Pb4Sn4Se2TeS5 in Immm | r²SCAN | cell volume per atom: 27 Å³/atom
Cd3SSeTe in P63mc | PET-OMAD-S (machine-learned potential) | cell volume per atom: 29 Å³/atom
potassium hexachloromanganate(IV) (K2MnCl6) in Fm-3m | PET-OMat-S (machine-learned potential) | cell volume per atom: 27 Å³/atom; vs observed: volume = 24.92 Å³/atom (diffraction)
rock-salt lanthanum monoselenide in Fm-3m | r²SCAN | cell volume per atom: 28 Å³/atom; vs observed: volume = 27.65 Å³/atom (diffraction)
FeCo5Ni12 in Cmmm | PET-OMat-S (machine-learned potential) | cell volume per atom: 11 Å³/atom
NaMg2InSe4 in I-42m | PET-MAD-S 1.6 (machine-learned potential) | cell volume per atom: 28 Å³/atom
Hf6InGaN in F-43m | r²SCAN | cell volume per atom: 19 Å³/atom
ScAgW2O8 in I-4m2 | r²SCAN | cell volume per atom: 14 Å³/atom
Eu5Pd2 in C2/c | r²SCAN | cell volume per atom: 32 Å³/atom
Pd4Cu3InSn in Cm | HSE | cell volume per atom: 15 Å³/atom
FePSe in P21/c | GGA-PBEsol | cell volume per atom: 14 Å³/atom
La3Pt2NiIn3 in P-62m | r2SCAN+rVV10 | cell volume per atom: 23 Å³/atom
BaAs3 in C2/m | GGA-PBEsol | cell volume per atom: 27 Å³/atom
Al2ScCd in I4/mmm | r2SCAN-L | cell volume per atom: 19 Å³/atom
Ag6SnSb in P-6m2 | r2SCAN+rVV10 | cell volume per atom: 19 Å³/atom
WAl in P4/nmm | PET-OMAD-S (machine-learned potential) | cell volume per atom: 15 Å³/atom
CsCrSe2 in R3m | PET-OMat-S (machine-learned potential) | cell volume per atom: 27 Å³/atom
Na3Cu3P2Se8 in P1 | r²SCAN | cell volume per atom: 24 Å³/atom
HfTaPt2Si2 in Pmn21 | HSE | cell volume per atom: 15 Å³/atom
ZrSi3S8 in P-3m1 | rVV10 | cell volume per atom: 20 Å³/atom
Ca2SiGeO6 in Fm-3m | DFT-LDA | cell volume per atom: 9 Å³/atom
Cd4Hf3SnO12 in P-1 | SevenNet-0 (machine-learned potential) | cell volume per atom: 13 Å³/atom
TlHfS2F in P21/m | r²SCAN | cell volume per atom: 24 Å³/atom
Zn4InPbSi2As8 in Amm2 | PET-OMat-S (machine-learned potential) | cell volume per atom: 24 Å³/atom